At the PET-OMat-S (machine-learned potential) level, Ni2TiMgSb2 in I-42d, tetragonal shows a bulk modulus of 104 GPa.
At the Stillinger-Weber (force field) level, HgZnS2 in Pmc21 shows a bulk modulus of 73 GPa.
At the DFT-r2SCAN level, MnCrFe2 in Immm, orthorhombic (remark: doubtful) shows a bulk modulus of 96 GPa.
At the PET-OMat-S (machine-learned potential) level, TiPt2Al in P4/mmm shows a bulk modulus of 178 GPa.
According to DFT-HSE06, MgS in F-43m, cubic (remark: doubtful: the differences between the cells may be largely numerical noise or rounding) has a bulk modulus of 64 GPa. As measured, MgS (Fm-3m) has a bulk modulus of 78.9 GPa (powder, high-pressure equation of state).
According to MACE-MPA-0+D3(BJ) (machine-learned potential), Ir2Sb2TeS in P21, monoclinic has a bulk modulus of 153 GPa.
According to DFT-HSE06, Al2InP3 in Cc, monoclinic has a bulk modulus of 83 GPa.
According to DFT-PBEsol, GaIr2Nb2Sb in I-42d, tetragonal has a bulk modulus of 193 GPa.
At the DFT-HSE06 level, MoTi4C5 in R-3m, rhombohedral shows a bulk modulus of 298 GPa.
According to PET-MAD-S 1.6 (machine-learned potential), Ga4Ca3Si2 in C2/m, monoclinic has a bulk modulus of 59 GPa.
At the DFT-PBEsol level, AlZn2Y3Mg3 in P-62m, hexagonal shows a bulk modulus of 59 GPa.
According to PET-OMat-S (machine-learned potential), CaNi2In2 in P-1 has a bulk modulus of 65 GPa.
At the optPBE-vdW level, MgY2Sc in P4/mmm shows a bulk modulus of 42 GPa.
According to PET-MAD-S 1.6 (machine-learned potential), Mo3TaTi4C6 in P1, triclinic has a bulk modulus of 188 GPa.
At the MACE-MPA-0 (machine-learned potential) level, Bi2GaTi3Zr3 in P-62m, hexagonal shows a bulk modulus of 115 GPa.
According to DFT-PBEsol, SrBi2TiO6 in R3 has a bulk modulus of 88 GPa.